DFT results

CdZnSSe in Cm (+1.5% biaxial strain in the (11-20) plane, indexed on the ordered cell) was studied in DFT (LDA), where its computed width of the largest electronic gap close to E_F equals 0.554 eV and its computed HOMO-LUMO gap equals 0.554 eV. In experiments on Cd0.5Zn0.5S0.5Se0.5 (wurtzite, P63mc), the band gap is 2.45 eV (film, 300 K, optical transmission). Within r²SCAN+rVV10, an isolated sheet of BN in P-6m2 (1-layer-thick film) is found to have a computed minimum direct energy gap of 5.365 eV. As measured, BN (hexagonal (layered), P63/mmc) has a smallest direct gap of 6.42 eV (film, 300 K, photocurrent excitation spectroscopy). Within rSCAN, an isolated sheet of ordered MgI1.25Br0.75 in Cm (2 monolayers) is found to have an IP of 6.79 eV. Within DFT-PBE, an isolated sheet of Hf2Zr2Se5S3 (remark: doubtful: it includes the strain energy of another functional's geometry) is found to have a mixing enthalpy ΔH_mix with respect to HfZrSe4 and HfZrS4 in the same 2D structure of 1.598 meV per atom. Within DFT-PBE, a neutral Hg interstitial in Hg3Zn3Se3Te2S in P31m (36-atom cell, from the pure elements) is found to have an E_f of 1.54 eV. Within PET-OMAD-S (machine-learned potential), ordered Sn0.25Si0.75(11-20) surface in P3m1 (H-terminated 6.1 Å slab) is found to have a surface formation energy with respect to the bulk and H2 molecules of 0.136 J m⁻². Lu2ScTaO7 in Ama2 was studied in DFT-PBEsol, where its mean nearest-neighbour (NN) distance of scandium for a coordination number of 6 equals 2.174 Å. L12 Pd3Pt in Pm-3m was studied in WC, where its computed bandgap energy equals 0.00 eV.